Simulation summary

Within hybrid DFT (HSE06), KAtBr4 (I4/mcm) is found to have a calculated minimum direct band gap of 2.82 eV, a calculated fundamental gap including spin–orbit effects of 2.61 eV and a calculated minimum vertical band gap in the presence of SOC of 2.61 eV.
Within hybrid DFT (HSE06), rhombohedral scandium sulfide Sc₂S₃ (R3̄m, rhombohedral) is found to have a calculated minimum direct band gap of 3.26 eV and a calculated fundamental gap including spin–orbit effects of 2.61 eV. Experiment gives Sc2S3 (Fddd) an optical gap of 2.53 eV (at an unstated temperature, by diffuse reflectance, on a powder) and a band gap of 2.8 eV.
triclinic cesium lead plutonium chloride CsPbPuCl₆ (P1, triclinic) was studied in hybrid DFT (HSE06), where its calculated minimum direct band gap equals 3.66 eV.
monoclinic rubidium magnesium bromide Rb₂MgBr₄ (P2₁/m, monoclinic) was studied in hybrid DFT (HSE06), where its calculated minimum direct band gap equals 5.31 eV and its calculated fundamental gap including spin–orbit effects equals 5.24 eV.
rhombohedral cesium uranium rhenium oxide Cs₂U₃ReO₁₂ (R3̄m, rhombohedral) was studied in hybrid DFT (HSE06), where its calculated minimum direct band gap equals 2.35 eV.
Within hybrid DFT (HSE06), ZnNiAl4O8 (R3m) is found to have a calculated minimum direct band gap of 4.32 eV.
Within hybrid DFT (HSE06), orthorhombic NaN₃H₈ (C222₁, orthorhombic) is found to have a calculated minimum direct band gap of 4.11 eV and a calculated fundamental gap including spin–orbit effects of 4.05 eV.
Within r²SCAN+U, triclinic sodium copper uranium chloride NaCu₂UCl₈ (P1̄, triclinic) is found to have a calculated minimum direct band gap of 0.44 eV and a calculated fundamental gap including spin–orbit effects of 0.42 eV.
orthorhombic CeAsO₄F (Pnma, orthorhombic) was studied in hybrid DFT (HSE06), where its calculated minimum direct band gap equals 3.26 eV, its calculated fundamental gap including spin–orbit effects equals 3.17 eV and its calculated minimum vertical band gap in the presence of SOC equals 3.17 eV.
KErCl4 (C2/c) was studied in hybrid DFT (HSE06) (remark: 4f levels left out), where its calculated minimum direct band gap equals 6.48 eV.
Within r²SCAN+U+rVV10, CsYVBr6 (P312) is found to have a calculated minimum direct band gap of 3.20 eV.
K3ZnNi2F9 (P-3m1) was studied in hybrid DFT (HSE06), where its calculated minimum direct band gap equals 6.33 eV.
Within hybrid DFT (HSE06), orthorhombic TaLi₂N₂F (Pmmn, orthorhombic) is found to have a calculated minimum direct band gap of 2.80 eV, a calculated fundamental gap including spin–orbit effects of 2.73 eV and a calculated minimum vertical band gap in the presence of SOC of 2.80 eV.
triclinic C₂₀H₁₀Cl₂N₂O₂ (P1̄, triclinic) was studied in hybrid DFT (HSE06), where its calculated minimum direct band gap equals 2.02 eV and its calculated fundamental gap including spin–orbit effects equals 1.95 eV.
Ba2LaMoO6 (C2/m) was studied in hybrid DFT (HSE06), where its calculated minimum direct band gap equals 1.44 eV.
rhombohedral lithium calcium plutonium oxide Li₂CaPuO₆ (R3̄, rhombohedral) was studied in hybrid DFT (HSE06), where its calculated minimum direct band gap equals 2.45 eV, its calculated fundamental gap including spin–orbit effects equals 2.04 eV and its calculated minimum vertical band gap in the presence of SOC equals 2.09 eV.
Within hybrid DFT (HSE06), monoclinic K₄GeP₄S₁₂ (C2/c, monoclinic) is found to have a calculated minimum direct band gap of 3.22 eV and a calculated fundamental gap including spin–orbit effects of 3.16 eV. Experiment gives K4GeP4S12 (monoclinic) a band gap of 3.0 eV (single crystal).
Within hybrid DFT (HSE06), CaMgF4 (C2/c) is found to have a calculated minimum direct band gap of 9.33 eV and a calculated fundamental gap including spin–orbit effects of 9.29 eV.
orthorhombic yttrium tungsten boride YWB₄ (Pbam, orthorhombic) was studied in hybrid DFT (HSE06), where its calculated minimum direct band gap equals 0.55 eV, its calculated fundamental gap including spin–orbit effects equals 0.44 eV and its calculated minimum vertical band gap in the presence of SOC equals 0.56 eV.
Within hybrid DFT (HSE06), TlSrIO6 (P-31c) is found to have a calculated minimum direct band gap of 3.30 eV, a calculated fundamental gap including spin–orbit effects of 3.27 eV and a calculated minimum vertical band gap in the presence of SOC of 3.28 eV.
BaSr2Re2O9 (R-3m) was studied in hybrid DFT (HSE06), where its calculated minimum direct band gap equals 0.20 eV.
tetragonal Ba₂HBr₂F (P4̄m2, tetragonal) was studied in r²SCAN+rVV10, where its calculated minimum direct band gap equals 4.23 eV.
Within DFT (r2SCAN), orthorhombic Li₄SiO₄ (Cmcm, orthorhombic) is found to have a calculated minimum direct band gap of 6.24 eV.
Within hybrid DFT (HSE06), monoclinic sodium mercury indium bromide Na₂HgIn₂Br₆ (C2/m, monoclinic) is found to have a calculated minimum direct band gap of 2.66 eV, a calculated fundamental gap including spin–orbit effects of 2.67 eV and a calculated minimum vertical band gap in the presence of SOC of 2.67 eV.